Computed values

Th3C2O (Immm) by r2SCAN → calculated band gap 0.00 eV
Dy6MoO12 (R-3, #148) by HSE06 (remark: 4f levels left out) → calculated band gap 3.52 eV
Ta3N5 (Cmcm) by DD-RSH-CAM with spin-orbit coupling → calculated band gap 2.36 eV
Ga2Al2GeO8 (C2/m, #12) by r2SCAN → calculated band gap 3.79 eV
LuAgTe2 (P3m1, #156) by G0W0 with spin-orbit coupling → calculated band gap 1.86 eV
CaPd (Cmcm) by r2SCAN → calculated band gap 0.00 eV
K2NiP2 (Cmcm) by HSE06 → calculated band gap 1.85 eV
CsCuSe2 (Pmmm, #47) by HSE06 → calculated band gap 0.00 eV
CuCd2GaTe4 (I-4, #82) by r2SCAN → calculated band gap 0.72 eV
Rh3Sb (Pm-3m, #221) by r2SCAN → calculated band gap 0.00 eV
Dy4Ni2Hg5 (P2/m, #10) by r2SCAN+rVV10 (remark: 4f levels left out) → calculated band gap 0.00 eV
sodium orthotitanate (Na4TiO4) (P-1, #2) by HSE06 → calculated band gap 4.95 eV
monoclinic LiErO2 by HSE06 (remark: 4f levels left out) → calculated band gap 5.81 eV
ordered Cd0.5Zn0.5Sb (P212121, #19) by HSE06 → calculated band gap 0.50 eV
HfTeO5 (P21/c, #14) by HSE06 → calculated band gap 4.16 eV
Ca2BiF (P21/c, #14) by HSE06 → calculated band gap 1.52 eV
HgCd2O3 (R-3m, #166) by HSE06 → calculated band gap 1.31 eV
Cu2BeSiTe4 (I-4, #82) by DD-r2SCANH with spin-orbit coupling → calculated band gap 1.15 eV
calcium metagermanate wollastonite by HSE06 → calculated band gap 5.42 eV
Sc2AsTe (R-3m) by r2SCAN → calculated band gap 0.00 eV
β-cadmium hydroxide by DD-r2SCANH with spin-orbit coupling → calculated band gap 5.04 eV; vs experiment: Cd(OH)2 (P-3m1): band gap 4.45 eV (nanostructure, 40 nm, optical absorption)
K2NaBP2 (C2/m, #12) by HSE06 → calculated band gap 2.48 eV
ammonia (NH3) (P212121, #19) by r2SCAN+D4 → calculated band gap 5.04 eV
ordered Mg0.5Hg0.5Se (I-42d, #122) by evGW0 → calculated band gap 2.12 eV
LaZnSn (P63/mmc, #194) by rev-vdW-DF2 → calculated band gap 0.00 eV
Sc2GaTe (Cmcm, #63) by HSE06 → calculated band gap 0.00 eV
chalcopyrite lithium aluminum telluride by HSE06 → calculated band gap 3.08 eV
Ga4SnSb2Se (I-42m, #121) by HSE06 → calculated band gap 0.66 eV
antifluorite potassium oxide by HSE06 → calculated band gap 3.23 eV
Ca4Al2Si2O11 (C2, #5) by HSE06 → calculated band gap 6.61 eV
cubic double perovskite lead magnesium tungstate by HSE06 → calculated band gap 3.52 eV
LaSnSbO6 (P312, #149) by G0W0 with spin-orbit coupling → calculated band gap 5.66 eV